r²SCAN run on ZnAl2SnN4 (Pc), (110) surface (remark: may be polar) finished: surface energy σ = 2.10 J m-2
r²SCAN run on ScGe3Te6 (P312) finished: incompressibility = 20 GPa
HSE06 run on lead molybdate (I4_1/amd) finished: E_f = -1.76 eV/atom; vs expt.: PbMoO4 (wulfenite, I41/a): formation enthalpy -1051.9 kJ/mol (298.15 K)
HSE06 with spin-orbit coupling where it matters run on ZnInON (Pca21) finished: electron effective mass = 0.15 mₑ
HSE06 run on Ag2PdPtS4 (C2/m), temperature: 300 finished: phonon thermal conductivity along c at 300 K from Boltzmann transport calculations with the HSE06 hybrid functional = 8.40 W/(m K)
r²SCAN+rVV10 run on YNbO3 (Pca2_1) finished: average volume per atom = 12.7 Å^3/atom
strained cells' levels (r²SCAN, without spin-orbit coupling) run on CaPb4Se5 (I4/mmm), temperature: 600, bands: hse06, carriers: holes, doping: 19 finished: hole deformation potential = 2.8 eV
phonons alone in r²SCAN, at 300 K run on Zr3SiC2 (P63/mmc) finished: electron λ_mfp (300 K, r2SCAN, any SOC correction applied) = 5.8 nm, phonon contribution to the electrical resistivity at 300 K = 31.38 μΩ·cm
r²SCAN run on AlIrO3 (P6_3/mmc), (0001) slab finished: surface energy σ = 2.00 J m-2
r²SCAN, for the best-conducting or the mean polarisation run on NbSe5 (Cmcm) (remark: above a zero of ε1 at 2.07 eV that is too damped to count) finished: lowest plasmon energy (best-conducting or mean polarization) = 7.55 eV
r²SCAN+rVV10 run on AcSb2 (C2/m) finished: average volume per atom = 32.5 Å^3/atom
r²SCAN run on PbSc2O2 (I4/mmm), (102) slab finished: surface energy σ = 0.87 J m-2
r²SCAN run on ScMgZn2 (Fm-3m), (331) slab finished: surface energy σ = 1.38 J m-2
r²SCAN run on Ca3Ga2Si3O12 (Ia-3d) finished: net magnetic moment μ = 0.00 μB per atom
r²SCAN run on γ-BiB3O6 (P21/c) finished: incompressibility = 73 GPa; vs expt.: BiB3O6 (C2): bulk modulus 38 GPa (high-pressure powder XRD)
r²SCAN+rVV10 run on K3NaMg2Si2O8 (P-4), (101) surface finished: surface energy σ = 0.91 J m-2